Simulation summary

NbW3S8 (space group No. 187) (under biaxial strain of -1.2% in the (0001) plane) was studied in GFN1-xTB (tight binding) (remark: doubtful: the average over energy may be far from the value at the Fermi level itself, and can even change the other way), where its density of states N(E) averaged over approximately EF ± 0.4 eV equals 0.266 states/eV per atom.
Within DFT-LDA, Bi3SbTe6 (space group No. 160) (under biaxial strain of -1% in the (0001) plane) is found to have a total energy per atom referenced to zero strain of 1.406 meV/atom and an average of the two in-plane principal stresses (tension taken as positive) of -0.720 GPa.
Within r2SCAN+D3(BJ), CdMg4SSe4 (space group No. 44) is found to have a static k value of 7.0.
Within DFT-LDA, WVS2Se2 (space group P3m1) (on the lattice of WMoS2Se2) is found to have a total density of states (TDOS) at EF of 0.649 states/eV per atom and a maximum site-projected spin moment of 0.000 μB.
Within PW91, AlBN2 (space group No. 187) (at 2 GPa) is found to have an effective mass of electrons of 0.68 mₑ.
Within AM05, TeSe2 (space group No. 96) (under biaxial strain of +2% in the (110) plane) is found to have an effective mass of electrons of 0.26 mₑ.
SnCdZn4O6 (space group R3) was studied in HSE06@PBE, where its calculated band gap Eg equals 2.50 eV.
W2AlN3 (space group No. 71) (at 12 GPa) was studied in DFT (PBE), where its density of states N(E) averaged over approximately EF ± 0.2 eV equals 0.248 states/eV per atom.
MgCr2O4 (space group No. 141) was studied in PBEsol+U, where its calculated band gap Eg equals 2.60 eV. In the lab, MgCr2O4 (Fd-3m) shows an optical gap of 1.95 eV (nanostructure, diffuse reflectance).
antifluorite Ir2P was studied in DFT (PBEsol), where its mean atomic volume equals 14.2 Å³ per atom. In experiments on it, the volume is 14.19 Å³/atom (diffraction).
wurtzite AlAs (space group P63mc) was studied in r2SCAN+rVV10, where its ΔEf equals -0.60 eV/atom. In the lab, AlAs (F-43m) shows a formation enthalpy of -27.8 kcal/mol (298 K).
Within GLLB-SC, Ba2ZrTiO6 (space group No. 25) (remark: doubtful) is found to have a hole effective mass mh* harmonically averaged over directions of 1.478 mₑ.
Within PW91, rock-salt PbSe (space group Fm-3m) (-0.8% biaxial strain in the (001) plane) is found to have a mean atomic volume of 29.5 Å³ per atom. In the lab, unstrained PbSe (Fm-3m) shows a volume of 28.71 Å³/atom (diffraction).
Within PET-OMAD-S (machine-learned potential), a sheet of BiSc3SeTe5 is found to have a ΔEf of -0.88 eV/atom.
ordered Hf0.5Zr0.5O2 (space group No. 65) (ε_[001] = +0.8%, uniaxial) was studied in WC, where its calculated Eg (direct) equals 3.651 eV.
NaCa2LaTi4O12 (space group P-42m) (-0.8% biaxial strain in the (100) plane) was studied in HSE06+D3(BJ)-ATM, where its calculated band gap Eg equals 3.36 eV.
Within DFT-LDA, Y2CdSe4 (space group No. 227) (at 2 GPa) is found to have a mean atomic volume of 26.2 Å³ per atom.
Within DFT (r2SCAN), CuAlTi2O6 (space group No. 146) (under biaxial strain of -0.75% in the (0001) plane) is found to have a strain perpendicular to the (0001) plane of 0.585 %.
An ultrathin sheet of HfTiSe2Te2 was studied in DFT (PBE) (remark: doubtful), where its density of states N(E) averaged over approximately EF ± 0.2 eV equals 0.267 states/eV per atom.
hexagonal K3Sb (at 4 GPa) was studied in GLLB-SC, where its effective mass of electrons equals 0.28 mₑ.
CuO (space group No. 131) was studied in RPBE+U, where its mean atomic volume equals 11.5 Å³ per atom. Measurements on CuO (C2/c) find a volume of 9.85 Å³/atom (diffraction).
Within PET-OMat-S (machine-learned potential), BaSrTa2O6 (space group No. 123) is found to have a bulk modulus B of 178 GPa.
TaNbSSe3 (space group P3m1) was studied in PBE+D3(BJ), where its mean atomic volume equals 20.2 Å³ per atom.
AgIn (space group Pm-3m) was studied in DFT (PBE), where its ΔEf equals 0.04 eV/atom.